## Mo2W(10-10) surface (P-3m1), 11.5 Å film
LDA results
vacuum work function: 4.38 eV

## CoIrNi2Si4 (Pm)
PW91 results
N(E) within ~0.4 eV of EF: 0.370 states/eV per atom

## Ga5P4As (Imm2), Si substituting for Ga (next to 4 P), 20% Si
PBE results
calculated gap between the highest occupied and lowest unoccupied levels: 0.000 eV

## GaInO18P6 (P1)
PBE results
average volume per atom: 13.2 A^3/atom

## AlO3Y(11-20) surface (R-3c), 5.3 Å film
PBEsol results
ionisation energy: 6.39 eV

## ordered Hf0.5Ti0.5O2(100) surface (I-4m2), 3.9 Å film
PBE results
ionisation energy: 7.19 eV

## AlNbRu2(110) surface (P4/mmm), 6.6 Å film
MACE-MPA-0 (machine-learned potential) results
γ_surf: 2.10 J/m2

## InO3Y (Pm)
SevenNet-0 (machine-learned potential) results
average volume per atom: 13.4 A^3/atom
measured: InO3Y (P63cm): volume = 13.86 Å³/atom (diffraction)

## ordered W0.5Mo0.5Te2 (Pmma), atomically thin sheet, 1 layer
PBE0@PBE results
calculated Eg^dir: 2.257 eV

## N3Ti2Zr (C2/m), hafnium replacing titanium, 1 in 10
PBE results
a: 5.395 Å
unit-cell parameter b: 9.343 Å
cell parameter along the c axis: 3.110 Å
⟨d⟩ from the doped site to its 6 NNs: 2.210 Å
per-atom volume change ΔV/V0: 1.429 %

## tetragonal LaVO4 (I41/amd), (100) surface, 11.3 Å film
HSE06 results
calculated Eg^dir: 4.585 eV

## ordered Ba0.5Sr0.5F2(11-20) surface (R-3m), 8.6 Å film
PBE results
ionisation energy: 6.42 eV

## Ga3AlP2As2 (Cm), (010) surface, 5.9 Å film
HSE06@PBE results
E_vac − E_CBM: 4.76 eV

## BaCuSbF (P4/nmm), (100) surface, 9.0 Å film
PBE results
N(E) within ~0.2 eV of EF: 0.527 states/eV per atom

## ordered Ga0.8Al0.2As(11-20) surface (Cm), 4.0 Å film
r2SCAN results
ionisation energy: 5.56 eV

## CGeSi2(11-20) surface (P3m1), 6.8 Å film
PBEsol results
ionisation energy: 4.48 eV

## zinc blende CSi, boron replacing carbon, 1 in 27
WC results
remark: doubtful: the moment doesn't fit the electron count, so bands are partly filled on this k-mesh
M_tot per cell: 0.778 Bohr magnetons
maximum local spin moment: 0.111 Bohr magnetons

## Ir(110) surface, 4.1 Å film
PBE results
mean nearest-neighbour distance: 2.569 Å
slab thickness between the outermost nuclei: 2.513 Å
shortest interatomic contact: 2.513 Å

## Mo4Se5S3 (Cm), P substituting for Se (site 2 of 5), 20% P
PBE+D3(BJ) results
calculated gap between the highest occupied and lowest unoccupied levels: 0.000 eV

## Al2Ga3InN6 (P31m)
PBEsol+D3 results
average volume per atom: 11.6 A^3/atom

## Al4O8Si (C2/m)
PBE results
ΔHf: -2.92 eV/atom

## ScSi4V, (110)-oriented slab, about 8 Å thick (on the ordered crystal's own axes), with Y for the outermost Sc
LDA results
remark: doubtful: the cells may differ in a second way, such as a distortion that only some of them made, so their differences needn't come from the stated change
vacuum work function: 4.17 eV

## Ga2SeS (P3m1), sheet, 1 layer
r2SCAN results
remark: doubtful
E_vac − E_CBM: 3.72 eV

## N4Si3, (0001)-oriented slab, about 7 Å thick, with P for the outermost N
LDA results
ionisation energy: 5.83 eV